Computed values

ordered Al0.75Ga0.25N in P3m1, #156, shear strain of +1.5% between the [1-100] and [0001] directions by DFT (PBE) => hole mass (harmonic mean over directions) 0.822 m_e, energy relative to the unstrained cell 0.794 meV/atom, shear stress 1.559 GPa
cotunnite (PbCl2) in Pnma, +2.4% biaxial strain in the (010) plane by HSE06@PBE (remark: doubtful: the k-points may have missed a band edge, or a crossing of bands) => calculated smallest direct gap 5.009 eV [observed: unstrained PbCl2 (orthorhombic, Pnma): band gap 4.88 eV (298 K)]
diarsenic triselenide (As2Se3), freestanding sheet, uniaxially strained by +2.4% along a shortest lattice vector by WC => electron affinity 4.68 eV
CsCl-type AgLi by DFT-LDA => bulk modulus 59 GPa
B2 AgMg in Pm-3m, #221 by DFT (r2SCAN) => volume 18.0 Å³/atom [observed: volume 18.00 Å³/atom (diffraction)]
Sc3GaO6 in R3, #146, -2% isotropic strain within the (0001) plane by r2SCAN+rVV10 => calculated smallest direct gap 5.056 eV
HfZrTiN3 in C2/m by DFT (PBEsol) => density of states within about 0.4 eV of the Fermi level 0.308 states/eV per atom
dimercury sulfate (Hg2SO4) in P2/c, #13, ε_biax = -3% in the (001) plane, all other strains zero by r2SCAN+rVV10 => calculated band gap 2.48 eV